DFT results

When Ag₂BaSiS₃Se (P1) is calculated with TM, the volume is 23.2 Å³ per atom.
We ran SevenNet-0 (machine-learned potential) on sinoite (Si₂N₂O) and found that its volume is 12.2 Å³ per atom. When it is measured, the volume is 11.70 Å³/atom (diffraction).
When ordered Ga₀.₅Al₀.₅N (R-3m) (uniaxial strain ε = +1.5% along [0001]) is calculated with r2SCAN meta-GGA, the volume is 8.9 Å³ per atom.
When InHf₂C (R3m) is calculated with HSEsol, the volume is 17.2 Å³ per atom.
When SnZn₂Cs₄Si (Amm2) is calculated with PET-OMat-S (machine-learned potential), the volume is 42.5 Å³ per atom.
When ScYCa₄Se₆ (C2/m) is calculated with r²SCAN-L, the volume is 24.2 Å³ per atom.
When Ta₂K₃SbO₉ (P-3m1) is calculated with MACE-MPA-0 (machine-learned potential), the volume is 13.0 Å³ per atom.
When D019 InNi₃ (+4.5% biaxial strain parallel to (11-20)) is calculated with DFT (PBEsol), the volume is 13.2 Å³ per atom.
When GaTiSi (Cmcm) (at 9 GPa) is calculated with DFT (PBEsol), the volume is 13.8 Å³ per atom.
We ran r2SCAN meta-GGA on SrCaNF (R3m) and found that its volume is 17.7 Å³ per atom.
We ran DFT-LDA on zinc-blende CdS (F-43m) and found that its volume is 24.4 Å³ per atom. When it is measured, the volume is 24.81 Å³/atom (diffraction).
We ran r²SCAN+D3(BJ) on MnLaSi (P4/nmm) and found that its volume is 20.9 Å³ per atom.